At the OFR2 level, TiPdNiGa (space group F-43m) shows an atomic volume of 13.6 A^3/atom.
According to HSE06+D3(BJ), Tl2Ga2S3Te (space group P3m1) has an atomic volume of 25.5 A^3/atom.
At the SOGGA level, Y3AgAuIn (space group I4/mmm) shows an atomic volume of 23.4 A^3/atom.
According to hybrid DFT (HSE06), Li2LaInO4 (space group I-42m) has an atomic volume of 12.5 A^3/atom.
At the DFT (LDA) level, Rb2ZnH4 (space group I4/mmm) shows an atomic volume of 14.7 A^3/atom.
At the DFT (PBEsol) level, Pb3Zn2Se2Te3 (space group Cm) shows an atomic volume of 31.0 A^3/atom.
At the DFT (r2SCAN) level, Ti4WPd3 (space group P4/mmm) shows an atomic volume of 15.7 A^3/atom.
According to MS-PBEl, ZnSiO3 (space group Pm-3m) has an atomic volume of 8.8 A^3/atom. Measurements on ZnSiO3 (C2/c) find a volume of 11.05 Å³/atom (diffraction).
At the AM05 level, CdGa2Se4 (space group P-42m) shows an atomic volume of 25.8 A^3/atom. Experimentally, CdGa2Se4 (I-4) has a volume of 25.28 Å³/atom (diffraction).
At the DFT (r2SCAN) level, GaAl2N3 (space group Imm2) shows an atomic volume of 10.7 A^3/atom.
At the MS2 level, SnSi7 (space group R3) shows an atomic volume of 19.4 A^3/atom.
According to vdW-DF3-opt1, SrMgZnGa2 (space group I-4m2) has an atomic volume of 21.3 A^3/atom.
According to PET-OMat-S+D3(BJ) (machine-learned potential), Zr3PtS4Se2Te2 (space group P1) has an atomic volume of 23.3 A^3/atom.
At the PET-MAD-S 1.6 (machine-learned potential) level, MoAl2 (space group P2/m) shows an atomic volume of 15.3 A^3/atom.
According to PET-MAD-S 1.6 (machine-learned potential), InGaBP3 (space group P6_3mc) has an atomic volume of 18.9 A^3/atom.
At the DFT (PBEsol) level, TiAu4Al3 (space group P4/mmm) shows an atomic volume of 16.1 A^3/atom.
At the MS2 level, ZrAuGa (space group F-43m) shows an atomic volume of 20.2 A^3/atom.
At the DFT (LDA) level, K2H2Te (space group C2/c) shows an atomic volume of 24.7 A^3/atom.
According to hybrid DFT (HSE06), Ti3Sn (space group Pm-3m) has an atomic volume of 17.8 A^3/atom.
According to DFT (r2SCAN), LiScSn2O6 (space group R3) (-2.4% [0001] uniaxial strain) has an atomic volume of 11.3 A^3/atom.
At the DFT (PBEsol) level, HfMnAu4 (space group P4/mmm) shows an atomic volume of 17.1 A^3/atom.
According to SCAN+rVV10, MgCuZn (space group I4mm) has an atomic volume of 14.4 A^3/atom.
According to DFT (LDA), Rb2TeBr4 (space group I4/mmm) has an atomic volume of 35.4 A^3/atom.
According to MACE-MPA-0 (machine-learned potential), W2RuPt (space group Pmmm) has an atomic volume of 15.4 A^3/atom.
At the SOGGA level, YFe2Ga2C (space group P4/mmm) (biaxial ε∥ = +1.5%, (001) plane) shows an atomic volume of 13.4 A^3/atom.
At the DFT (LDA) level, Al3SbS4Se2 (space group Cm) shows an atomic volume of 24.4 A^3/atom.
According to MACE-MPA-0 (machine-learned potential), Rh5Ni (space group P4/mmm) (+2% uniaxial strain along [001]) has an atomic volume of 13.8 A^3/atom.
According to DFT (PBEsol), Cs2RbAsF6 (space group Fm-3m) (-0.8% uniaxial strain along [110]) has an atomic volume of 20.7 A^3/atom.
According to DFT (LDA), GaB2N2As (space group P3m1) has an atomic volume of 11.0 A^3/atom.
At the DFT (PBEsol) level, Ca2PdZn2 (space group Immm) shows an atomic volume of 21.2 A^3/atom.
At the OFR2 level, Rh3Ru (space group Pm-3m) shows an atomic volume of 13.5 A^3/atom.
At the optB86b-vdW level, AuAlTe2 (space group I-42d) shows an atomic volume of 30.2 A^3/atom.